How well do first-principles methods describe Ti3AlC (Pm-3m)?

### Lattice constant a
| source | value | notes |
|---|---|---|
| GGA-PBEsol | 4.141 Å | calculated |
| GGA-PBE | 4.179 Å | calculated |
| r2SCAN meta-GGA | 4.167 Å | calculated |
| expt. | 4.16 Å | perovskite |
| expt. | 4.15 Å | ordered fcc |
| expt. | 4.156 Å | perovskite |

### Young's modulus
| source | value | notes |
|---|---|---|
| MACE-MPA-0 (machine-learned potential) | 220.8 GPa | calculated |
| PET-OMAD-S (machine-learned potential) | 228.5 GPa | calculated |
| GGA-PBEsol | 266.4 GPa | calculated |
| GGA-PBE | 250 GPa | calculated |
| HSE06 hybrid DFT | 288.9 GPa | calculated |
| r²SCAN+rVV10 | 271 GPa | calculated |
| r2SCAN meta-GGA | 266 GPa | calculated |
| expt. | 208.9 GPa | powder |